| Crystal | Space group | Method | Result | experimental value |
|---|---|---|---|---|
| Cd2SeS | Pmc2_1, #26 | G0W0+BSE | median photon energy hν for optical transitions 4.216 eV | - |
| Al2Cu2NiPtTa2 | P-4m2, #115 | r2SCAN | C33 237.6 GPa; C44 73.26 GPa; Poisson's ratio (Hill) 0.386; polycrystalline P-wave velocity 4.762 km s⁻¹; transverse acoustic velocity vT in polycrystalline form 2.055 km s⁻¹; elastic Debye temperature θD 285.5 K | - |
| plutonium antimonide (PuSb) | Fm-3m, #225 | mBEEF | volume 30 Å³ per atom | volume 30.15 Å³/atom (diffraction) |
| Si5Ge3Sn2 | Cm, #8 | r2SCAN | shortest Sn–X distance (X in the first shell) 2.585 angstrom; longest Sn bond length in the first coordination shell 2.637 angstrom | - |